Crystal	Space group	System	Functional	Result	experiment
SrAgAs	P6_3/mmc	-	r2SCAN	theoretical density 6.01 g cm⁻³; energy above the lowest-energy combination of other phases -62 meV atom⁻¹; crystal binding energy relative to isolated atoms 3.43 eV per atom	-
ordered W0.25Mo0.75	Fm-3m	-	r²SCAN, from the optical spectrum	free-carrier plasma energy 7.39 eV	-
Sc3ZrN3	C2/m	spin-orbit: if heavy	isotropic Eliashberg theory in r²SCAN	superconducting critical temperature Tc (isotropic Migdal–Eliashberg, r2SCAN, with any spin–orbit coupling correction) 0.8 K	-
MgTi4N5	C2/m	-	r2SCAN	⟨ε2^inter⟩ (λ = 800–2500 nm) 24.3; average 700–1350 nm optical absorption per particle volume for a small spherical nanoparticle in water 9.4 μm² per μm³; average 400–700 nm optical absorption per particle volume for a small spherical nanoparticle in water 27.2 μm² per μm³	-
chalcopyrite zinc silicon arsenide	-	temperature: 300	Boltzmann equation in PET-MAD, on a structure that the potential relaxed and DFT didn't	mean phonon thermal conductivity κph at 300 K from the Peierls-Boltzmann equation with a learned interatomic potential 24.58 W m⁻¹ K⁻¹; highest principal lattice thermal conductivity at 300 K from the Peierls–Boltzmann equation with a machine-learned force field 25.40 W m⁻¹ K⁻¹; smallest principal value of the MLIP-based BTE lattice thermal conductivity tensor at 300 K 22.95 W m⁻¹ K⁻¹; anisotropy factor κ_lat(max)/κ_lat(min) at T = 300 K from the BTE with MLIP force constants 1.11; mean phonon thermal conductivity κph at 300 K for isotopically pure material (Boltzmann transport, machine-learned force field) 25.62 W m⁻¹ K⁻¹; MLIP-BTE average phonon linewidth normalized by frequency at 300 K 0.48 %	thermal conductivity 14 W/(m K) (298 K)
CsMnH3	P6_3/mmc	-	r2SCAN	volume per atom 18.2 Å³/atom	-
TiVGeC	P63mc	-	r²SCAN, from the optical spectrum	free-carrier plasma energy 4.37 eV	-
In2SiO5	C2/c	-	HSE06	formation energy per atom -2.11 eV per atom	-
Ba2MnZn2As2O2	I4/mmm	-	r2SCAN	theoretical density 6.14 g cm⁻³; energy above the lowest-energy combination of other phases 6 meV atom⁻¹; crystal binding energy relative to isolated atoms 3.95 eV per atom; density of states at the Fermi level 0.05 per eV per atom	-
Li2MgBr4	Cmmm	-	r²SCAN+rVV10	formation energy per atom -1.73 eV per atom	-
MnP-type zirconium monotelluride	-	-	r2SCAN	shear modulus μ 50 GPa; Young's modulus E 126 GPa	-
In3SiO6	R-3	-	linear response in r²SCAN	electron-phonon interaction constant λ 0.69	-
CuGa2AsTe2	I-4m2	-	HSE06	computed minimum vertical gap between the valence and conduction bands 0.87 eV	-
CeMnTeO6	P-31c	-	r²SCAN+U	net magnetic moment μ 0.56 Bohr magnetons per atom	-
Ca3WO6	P21/c	-	r²SCANh	volume per atom 12.8 Å³/atom	volume 12.91 Å³/atom (diffraction)
scandium dioxide	C2/m	-	r2SCAN	computed minimum vertical gap between the valence and conduction bands 4.07 eV	-